Ca2PI [R-3m, No. 166], pressure: 4 GPa by DFT-PBEsol (remark: without LO-TO splitting) -> highest optical phonon frequency at Γ 282 cm⁻¹
rutile SnO2 [P42/mnm, No. 136], starting from orthorhombic Pnnm by DFT-PBEsol (remark: without LO-TO splitting) -> highest optical phonon frequency at Γ 733 cm⁻¹ [measured: highest zone-centre phonon 779.5 cm⁻¹ (rutile, powder, 80 K, Raman spectroscopy)]
Mg3Sb2 [P-3m1] by DFT-PBEsol (remark: without LO-TO splitting) -> highest optical phonon frequency at Γ 246 cm⁻¹
B2 LuAu [Pm-3m], +3% biaxial strain in the (001) plane by PBE+D3(BJ) (remark: without LO-TO splitting) -> highest optical phonon frequency at Γ 86 cm⁻¹
TiNbAlC [P-6m2, No. 187] by DFT-PBEsol (remark: without LO-TO splitting) -> highest optical phonon frequency at Γ 659 cm⁻¹
rock-salt NaF, (001) plane strained biaxially by +0.5% by DFT-PBEsol (remark: without LO-TO splitting) -> highest optical phonon frequency at Γ 248 cm⁻¹ [measured: unstrained NaF (Fm-3m): highest zone-centre phonon 250.5 cm⁻¹]
clausthalite (PbSe), (001) plane strained biaxially by -2.4% by GFN1-xTB (tight binding) (remark: without LO-TO splitting) -> highest optical phonon frequency at Γ 47 cm⁻¹ [measured: unstrained PbSe (Fm-3m): zone-centre TO phonon 44 cm⁻¹ (300 K)]
WMoIrAg [Pmm2, No. 25] by DFT-r2SCAN (remark: without LO-TO splitting) -> highest optical phonon frequency at Γ 237 cm⁻¹